Calculated properties

Formula & Symmetry & Case & Theory & Remark & Volume [Å³/atom] & experiment \\
\hline
PdMgF$_6$ & #148 & - & r²SCAN & - & 12.0 & volume = 12.06 Å³/atom (diffraction) \\
Fe$_{1-x}$Cr$_x$ (x = 0.75) & #229 & statistically disordered mixed crystal & r²SCAN & One of its two starts of the spins gave no result, and may have been far lower, so its energies are only upper limits & 12.7 & - \\
GaIn$_3$N$_4$ & #8 & - & r²SCAN & - & 14.5 & - \\
AgIn(Te$_{1-x}$S$_x$)$_2$ (x = 0.75) & #122 & statistically disordered mixed crystal & r2SCAN+rVV10 & - & 26.2 & - \\
La(Ru$_{1-x}$Pt$_x$)$_2$ (x = 0.25) & #227 & statistically disordered mixed crystal & r²SCAN & - & 19.2 & - \\
CoSrGe & #129 & - & r2SCAN+rVV10 & - & 24.0 & - \\
Ba$_3$IrC$_3$N$_3$ & #176 & - & r²SCAN & - & 21.5 & - \\
9R-MnBaO$_3$ & #166 & - & r2SCAN+U & - & 13.0 & volume = 12.93 Å³/atom (diffraction) \\
Zr5ZnSn1.5Sb1.5 & P63/mcm & random alloy & r²SCAN & - & 21.1 & - \\
GaAsS4 & P21/c & - & r2SCAN+rVV10 & - & 24.2 & - \\
Cu2HgSnTeS3 & I-42m & random alloy & r2SCAN+rVV10 & - & 23.0 & - \\
AlNa$_3$S$_3$ & #14 & - & r²SCAN & - & 22.2 & - \\
pyrite-type PtBi2 & Pa-3 & - & r2SCAN+rVV10 & - & 25.4 & volume = 25.08 Å³/atom (diffraction) \\
HfTeS$_4$ & #12 & - & r2SCAN+rVV10 & - & 23.6 & - \\
SrHf$_x$Sn$_{1-x}$O$_3$ (x = 0.625) & #140 & statistically disordered mixed crystal & r²SCAN & The cell didn't keep the structure that is given, since the atoms of one kind of site moved 0.32 Å together, so its values are those of a distorted form & 13.5 & - \\
Sn(Se$_{1-x}$Te$_x$)$_2$ (x = 0.3705) & #164 & statistically disordered mixed crystal & r2SCAN+rVV10 & - & 28.9 & - \\